DFT results

Task: estimate the DFT (PBEsol) result for VGeO4 (space group I41md).
Answer: ΔEf -2.07 eV per atom

Q: What does DFT-LDA give for a (0001) film of Rh₂Pd₃ (~11 Å slab cut parallel to {111} of the cubic parent structure, with Co occupying the outermost Rh sites)?
A: The net spin moment is 0.97 μ_B/atom.

Task: estimate the BEEF-vdW result for a gold-for-platinum substitution (AuPt) (6-fold site) in PuPt₅ (space group F-43m) (1 of 20 replaced) (remark: not the ground state).
Answer: DOS within ~0.4 eV of EF 1.535 states/eV per atom, spin polarization ratio near the Fermi energy 55.82 % and maximum local spin moment 4.742 Bohr magnetons

Q: What does vdW-DF2 give for a neutral selenium-site vacancy (VSe) in BaCu₂GeS₃Se (space group P1) (32-atom supercell, referenced to the pure elements) (remark: doubtful: it includes the strain energy of another functional's geometry)?
A: The E_form is 0.60 eV.

Task: estimate the r2SCAN+rVV10 result for Ga substituting for Ge (3-fold site) in Co2Hf3Ge4 (space group C2/m) (1 in 16) (remark: doubtful: it includes the strain energy of another functional's geometry).
Answer: ΔE_sub -0.55 eV

Task: estimate the MACE-MPA-0 (machine-learned potential) result for a titanium-for-scandium substitution (TiSc) (site 2 of 3) in Sc₅Ir₆Sn (space group C2/m) (1 of 10 replaced).
Answer: ΔE_sub 0.54 eV

Q: What does DFT (PBEsol) give for a (110) slab of rock-salt SnSe (8.4 Å thick film)?
A: The ionization potential is 4.56 eV.
In the lab, SnSe (orthorhombic (GeS-type, Pnma)) shows an ionisation energy of 4.92 eV ((100) face, XPS secondary cut-off).

Q: What does TM give for In₃Al₃N₂As₄ (space group P3m1)?
A: The DOS within ~0.4 eV of EF is 0.062 states/eV per atom.

Q: What does r2SCAN meta-GGA give for a (110) film of Sc5NiAg4 (about 9 Å thick (on the ordered crystal's own axes), with Cd for the outermost Ag)?
A: The workfunction is 3.88 eV.

Q: What does DFT-LDA give for a neutral Y vacancy in Y3Mn3S8 (space group R-3m) (28-atom cell, from the pure elements) (remark: not the ground state; doubtful: it includes the strain energy of another functional's geometry)?
A: The E_form is 7.82 eV.

Q: What does MS-B86bl give for Cr2NiB2 (space group Immm)?
A: The DOS within ~0.4 eV of EF is 0.580 states/eV per atom.

Task: estimate the HSE03 result for La₃SnO (space group R-3m).
Answer: DOS within ~0.4 eV of EF 0.786 states/eV per atom